First-principles data

Compound, Symmetry, Case, Method, Remark, Result, expt.
PbSi3C3Sn, P3m1, +1.5% uniaxial strain along [11-20], rev-vdW-DF2, "doubtful: the cells may differ in a second way, such as a distortion that only some of them made, so their differences needn't come from the stated change", density of states within about 0.4 eV of the Fermi level 0.206 states/eV per atom; energy relative to the unstrained cell 1.310 meV/atom, -
InAg3, "P-3m1, trigonal", -, r²SCAN, doubtful, density of states within about 0.2 eV of the Fermi level 0.253 states/eV per atom; mean Fermi velocity 12.35 10⁵ m/s, -
rock-salt scandium(III) nitride, -, -, DFT-LDA, -, volume 10.9 Å³ per atom, volume = 10.94 Å³/atom (diffraction)
wurtzite InAs, P63mc, -, HSE, -, theoretical band gap 0.50 eV, "InAs (wurtzite, P63mc): band gap = 0.44 eV (nanostructure, 300 K, polarized photocurrent spectroscopy)"
FeMnGe2, "P21, monoclinic", +0.8% strain applied along the [100] axis, GGA-PBE, -, longest distance from Mn to its first shell of neighbours 2.910 Å; mean transverse strain -0.196 %, -
NaLaS2 (sodium lanthanum disulfide), "R-3m, rhombohedral", -, MACE-MPA-0 (machine-learned potential), without LO-TO splitting, highest zone-center phonon frequency 233 cm⁻¹, -
Mg4H7F, "Amm2, orthorhombic", -, GGA-PBEsol, -, hole mass (harmonic mean over directions) 1.293 m_e; shear modulus (Hill average) 34.50 GPa; Young's modulus (Hill average) 85.88 GPa; Poisson's ratio (Hill average) 0.245; longitudinal speed of sound in a polycrystal 7.800 km/s, -
Ca2MoFeSi2, P-4m2, -, r²SCAN+rVV10, -, density of states within about 0.2 eV of the Fermi level 0.473 states/eV per atom; spin polarisation near the Fermi level 40.33 %; largest spin moment on one atom 2.582 μB, -
CuIr, "Pm-3m, cubic", -, PET-OMat-S (machine-learned potential), -, energy relative to the CuPt type structure 219.2 meV/atom, -
InCuSSe, "Pmm2, orthorhombic", -2.25% strain applied along the [100] axis, GGA-PBEsol, -, "energy relative to the unstrained cell 2.461 meV/atom; uniaxial stress, positive in tension -1.481 GPa", -
hexagonal InNi2, "P63/mmc, hexagonal", pressure: 2 GPa, TPSS, -, density of states within about 0.2 eV of the Fermi level 0.676 states/eV per atom, -
ordered MnS0.5Te0.5, "P3m1, trigonal", lattice fixed to that of Cd2STe, PW91, doubtful, density of states within about 0.2 eV of the Fermi level 0.263 states/eV per atom; spin polarisation near the Fermi level -39.88 %, -
Al3RhRu2, "Pmmm, orthorhombic", -, PET-OMat-S (machine-learned potential), -, volume 13.5 Å³ per atom, -
LiAgF2, R-3m, -, GGA-PBE, -, formation energy -1.95 eV per atom, -
RuMo, "P-6m2, hexagonal", -, GGA-PBEsol, -, density of states within about 0.2 eV of the Fermi level 0.898 states/eV per atom; mean Fermi velocity 5.084 10⁵ m/s, -
8H-ZnS, P63mc, started as P63mc (form 1), HSE, -, theoretical smallest direct gap 3.486 eV, band gap = 3.83 eV (8H)
Ru2PbSrO6, "I-42m, tetragonal", -1% (110) biaxial strain, GGA-PBEsol, -, strain normal to the (110) plane 0.951 %, -
Al2GaPAs2, "I-4m2, tetragonal", "(001) plane strained biaxially by +3%, remaining dimensions unchanged", GGA-PBE, doubtful, mean electronic relative permittivity 11.05; long-wavelength refractive index (mean over directions) 3.324, -
Hf2WMoN4, P4mm, on the lattice of Hf2ZrMoN4, GGA-PBE, -, density of states within about 0.2 eV of the Fermi level 0.529 states/eV per atom, -
ordered W0.75Mo0.25O3, "Pmm2, orthorhombic", "+2.4% strain along [010], no Poisson relaxation", GGA-PBE, doubtful, hole mass (harmonic mean over directions) 1.728 m_e, -
GaHgMn4O7, "P63/mmc, hexagonal", -, PBE+U, -, formation energy -1.70 eV per atom, -
GaIn5P5Sb, "P3m1, trigonal", -, GGA-PBE, -, formation energy -0.22 eV per atom, -
MnFe2Pd3, P2/m, -, PET-OMat-S (machine-learned potential), -, lowest optical phonon at the zone centre (negative if imaginary) 56.88 cm⁻¹, -
low cristobalite (silicon(IV) oxide), -, +0.75% (001) biaxial strain, GGA-PBEsol, -, theoretical band gap 5.53 eV, "unstrained SiO2 (amorphous, fused silica): band gap = 9.0 eV (298 K)"